Computed values

Calculations on wurtzite ZnS (P63mc) (ε_biax = +2.25% in the (0001) plane) with Stillinger-Weber (force field) yield a lowest optical phonon at the zone centre (negative if imaginary) of 88.68 cm⁻¹.

With PET-OMAD-S (machine-learned potential), we obtain for ZrCo2Si2 (I4/mmm) (under an applied pressure of 20 GPa) (remark: without LO-TO splitting) a highest zone-center phonon of 595 cm-1.

With GGA-PBEsol, we obtain for L12 Pt3In (Pm-3m) (-1% biaxial strain in the (001) plane) a volume of 15.8 Å³/atom. In experiments on unstrained Pt3In (Pm-3m), the volume is 15.86 Å³/atom (diffraction).

Calculations on AlP (F-43m) (on the lattice of AlAs) with GW (G₀W₀@PBE) yield a calculated band gap of 2.45 eV. Experimentally, unstrained AlP (F-43m) has a band gap of 2.45 eV (300 K, indirect).

Calculations on fcc Pt ([110] axis strained uniaxially by +1.5%) with r²SCAN yield a volume of 15.3 Å³/atom. In experiments on unstrained Pt (Fm-3m), the volume is 15.08 Å³/atom (diffraction).

With GGA-PBEsol, we obtain for sellaite (MgF2) (under an applied pressure of 4 GPa) (remark: without LO-TO splitting) a highest zone-center phonon of 529 cm-1. Experimentally, MgF2 (rutile, P42/mnm) at ambient pressure has a highest zone-centre phonon of 511.2 cm⁻¹ (single crystal, 300 K, Raman spectroscopy).

With PBE0@PBE, we obtain for 2H-SnS2 (+1% biaxial strain in (0001), no Poisson relaxation) a calculated band gap of 2.67 eV. Experiment gives SnS2 (P-3m1) a band gap of 2.28 eV (single crystal, p-type, halogen-free vapor transport, 5% excess sulfur).

With GGA-PBEsol, we obtain for rock-salt RbBr (Fm-3m) a Poisson's ratio (Hill average) of 0.287, a longitudinal speed of sound in a polycrystal of 2.606 km/s, a transverse speed of sound in a polycrystal of 1.425 km/s and an elastic Debye temperature of 138.1 K. In the lab, it shows a Poisson's ratio of 0.296 (298 K, adiabatic, Hill average of single-crystal elastic constants, ultrasonic), a longitudinal speed of sound of 2.585 km/s (rock salt, single crystal, 295 K, Hill average of single-crystal constants, ultrasonic pulse), a transverse speed of sound of 1.4 km/s (at 298 K) and a Debye temperature of 131 K (calorimetric, limit T to 0 K).

Calculations on 1T-PdTe2 (ε_biax = +1.2% in the (0001) plane) with PET-MAD-S 1.6 (machine-learned potential) yield an energy relative to the unstrained cell of 2.371 meV/atom and a mean in-plane stress, positive in tension of 1.240 GPa.

Calculations on AlGa2P3 (P3m1) with r²SCAN yield an electron effective mass of 0.37 m_e.

Calculations on diamond-cubic Ge with GGA-PBEsol yield a Poisson's ratio (Hill average) of 0.212, a longitudinal speed of sound in a polycrystal of 4.986 km/s, a transverse speed of sound in a polycrystal of 3.013 km/s and an elastic Debye temperature of 349.5 K. Experimentally, it has a Poisson's ratio of 0.278 (close to -s12/s11, cube-axis value), a longitudinal speed of sound of 5400 m/s, or 5.4 km/s, a transverse speed of sound of 3.2 km/s (cubic) and a Debye temperature of 378 K (diamond, 0 K).

Calculations on Al4OsNi3 (Im-3m) with GGA-PBEsol yield a density of states within about 0.4 eV of the Fermi level of 0.406 states/eV per atom, a shear modulus (Hill average) of 85.84 GPa, a Young's modulus (Hill average) of 224.3 GPa, a highest zone-centre vibration of the computed cell of 410.9 cm⁻¹, an energy of mixing from OsAl and NiAl in the Pm-3m structure of -13.03 meV/atom and a Poisson's ratio (Hill average) of 0.306.